Calculated properties

Formula & Space group & Case & Functional & Remark & Result & expt. \\
\hline
ZrTiSi2 & P21/m & - & GGA-PBE & - & volume 16.4 Å³ per atom & - \\
terbium monoarsenide (TbAs) & I4/mmm, no. 139 & - & GGA-PBE & - & density 7.678 g/cm³; mean distance to the nearest neighbour 2.933 Å; lattice constant a 4.153 Å; lattice constant c 5.866 Å; mean distance from the As site to its 6 nearest neighbours 2.935 Å & - \\
H2CdO2 & Cm & -1% uniaxial strain along [100] & GGA-PBEsol & - & lattice constant a 6.511 Å; lattice constant b 10.07 Å; lattice constant c 3.431 Å; density 4.965 g/cm³; mean distance to the nearest neighbour 1.249 Å; longest distance from O to its first shell of neighbours 1.015 Å & H2CdO2 (Cm): b = 10.223 Å (X-ray diffraction, on the paper's own axes); unstrained H2CdO2 (γ, Cm): density 4814 kg/m³ (293 K) \\
KCrAs$_{2}$S$_{7}$ & C2, no. 5 & biaxial ε$_{∥}$ = +1.6%, (001) plane & GGA-PBEsol & doubtful & hole mass (harmonic mean over directions) 2.937 m_e & - \\
Hf$_{2}$VNbN$_{4}$ & P-6m2, no. 187 & - & GGA-PBEsol & - & energy of formation -1.51 eV per atom & - \\
Sr$_{2}$MnAlO$_{6}$ & P4/mmm, no. 123 & - & GGA-PBEsol & - & density of states within about 0.2 eV of the Fermi level 0.564 states/eV per atom; spin polarisation near the Fermi level 63.23 %; largest spin moment on one atom 2.094 μB & - \\
CoPtCu & I4mm, no. 107 & - & GGA-PBE & - & energy of formation -0.01 eV per atom & - \\
Pt3SSe5 & P3m1 & -1% biaxial strain in the (0001) plane & PBE+D3(BJ) & - & lattice constant a 3.704 Å; lattice constant c 14.53 Å; density 9.738 g/cm³; mean distance to the nearest neighbour 2.495 Å; shortest distance from Se to its first shell of neighbours 2.502 Å; longest distance from Se to its first shell of neighbours 2.513 Å & - \\
tungsten monophosphide (WP) & P-6m2, no. 187 & - & GGA-PBE & without LO-TO splitting & top optical phonon 394 cm⁻¹ & - \\
Ba$_{2}$ZrTiO$_{6}$ & P4/mmm, no. 123 & -1.5% uniaxial strain parallel to [001] & GGA-PBEsol & - & volume 13.5 Å³ per atom & - \\
ThPb & I4$_{1}$/amd, no. 141 & - & r2SCAN+SOC & - & density of states within about 0.2 eV of the Fermi level 0.901 states/eV per atom; mean Fermi velocity 3.644 10⁵ m/s & - \\
CsRb$_{3}$H$_{2}$Br$_{2}$ & I4/mmm, no. 139 & - & GGA-PBE & - & volume 39.7 Å³ per atom & - \\
Be$_{4}$Se$_{3}$S & P-43m, no. 215 & biaxial ε$_{∥}$ = -3%, (111) plane & GGA-PBE & - & calculated smallest direct gap 2.325 eV & - \\
LaAlP$_{2}$ & P3m1, no. 156 & - & GGA-PBEsol & doubtful & static permittivity 15.8 & - \\
MnNbP$_{2}$ & P-3m1, no. 164 & - & GGA-PBEsol & - & energy of formation -0.81 eV per atom & - \\
niobium monophosphide (NbP) & I4$_{1}$md, no. 109 & biaxial ε$_{∥}$ = +1%, (100) plane & GGA-PBEsol & without LO-TO splitting & top optical phonon 385 cm⁻¹ & unstrained NbP (I41md): highest zone-centre phonon 391 cm⁻¹ (single crystal, Raman at room temperature) \\